{"compound": "Sc₅Tl₃", "space_group": "I4/mcm, tetragonal", "method": "r2SCAN meta-GGA", "cell volume per atom [Å³ per atom]": 23.5}
{"compound": "Zn₂TiO₄", "space_group": "Cc, monoclinic", "expt.": "Zn2TiO4 (P4322): volume = 10.81 Å³/atom (diffraction)", "method": "r2SCAN meta-GGA", "cell volume per atom [Å³ per atom]": 10.8}
{"compound": "Na₂Se₃", "space_group": "Cmc2₁, orthorhombic", "method": "HSE06 hybrid DFT", "calculated VBM–CBM gap [eV]": 1.28}
{"compound": "KSCN", "space_group": "Pbcm", "method": "a symmetry test for piezoelectricity", "absolute c-axis piezoelectric strain coefficient d_33 [pC/N]": 0.0, "maximum thickness-mode coupling k_t² for longitudinal bulk acoustic waves [%]": 0.0, "maximum longitudinal piezoelectric coefficient d_33 [pC/N]": 0.0, "maximum longitudinal piezoelectric stress coefficient [C m⁻²]": 0.00, "largest thin-film transverse piezoelectric coefficient e31,f [C m⁻²]": 0.00, "maximum longitudinal piezoelectric voltage coefficient [mV m/N]": 0}
{"compound": "CsBa2LuS4", "space_group": "Cmmm", "method": "r2SCAN meta-GGA", "ε_inf": 4.61}
{"compound": "Tm₄Ni₂InGe₄", "space_group": "C2/m, monoclinic", "method": "r²SCAN, with a core hole", "average Ni 2p3/2 core-electron binding energy (CEBE) in the core-hole approach [eV]": 852.52, "site-to-site spread in Ni 2p3/2 binding energy (max − min) [eV]": 0.00}
{"compound": "YCu₄Al₈", "space_group": "I4/mmm, tetragonal", "method": "PBEsol, at 300 K with vibrations", "PBEsol volume at 300 K including vibrational effects [Å³ per atom]": 15.12}
{"compound": "Ti₃Se₃S", "space_group": "P6₃/m, hexagonal", "method": "r2SCAN meta-GGA", "cell volume per atom [Å³ per atom]": 20.7}